Q: What does DFT-PBEsol give for Zn3InSnSe2 in R-3m?
A: The lowest ω_opt(Γ) (< 0 if imaginary) is -48.18 cm^-1.

Q: What does DFT-PBEsol give for In3Ga2P2Sb3 in C2 (-0.8% isotropic strain within the (010) plane) (remark: without LO-TO splitting)?
A: The top zone-centre optical mode is 335 cm^-1.

Q: What does PET-OMat-S (machine-learned potential) give for Nb3Ti3Ge2Si in P-62m?
A: The Voigt–Reuss–Hill shear modulus is 84.84 GPa, the Hill-averaged Young's modulus is 216.3 GPa, the elastic stiffness constant C11 is 275.6 GPa, the elastic stiffness constant C12 is 102.3 GPa, the elastic stiffness constant C13 is 117.4 GPa and the elastic stiffness constant C33 is 220.7 GPa.

Task: estimate the AM05 result for LiAgCu in P3m1 (at the lattice parameters of PdAgCu).
Answer: computed energy gap 0.00 eV

Q: What does DFT-PBEsol give for Ru2Ni4AlGe5 in I4/mmm?
A: The electronic density of states near the Fermi level (within about 0.4 eV) is 0.416 states/eV per atom, the Voigt–Reuss–Hill shear modulus is 52.00 GPa, the Hill-averaged Young's modulus is 142.7 GPa, the maximum zone-centre phonon frequency ω_max of the modelled cell is 311.9 cm^-1, the Poisson's ratio (Voigt–Reuss–Hill average) is 0.372 and the longitudinal sound velocity vl (polycrystalline) is 5.310 km s⁻¹.

Task: estimate the DFT (LDA) result for CuAu-ordered copper aluminum selenide (-0.8% [110] uniaxial strain).
Answer: E(ε) − E(0) 0.158 meV/atom and applied uniaxial stress (σ > 0 for tension) -0.324 GPa

Q: What does r²SCAN+SOC give for WC-type zirconium monosulfide (+1% isotropic strain within the (10-10) plane)?
A: The average volume per atom is 18.1 Å³/atom.
Experiment gives unstrained ZrS (P4/nmm) a volume of 19.88 Å³/atom (diffraction).

Task: estimate the DFT-r2SCAN result for Hf3Sn in P63/mmc.
Answer: average volume per atom 21.5 Å³/atom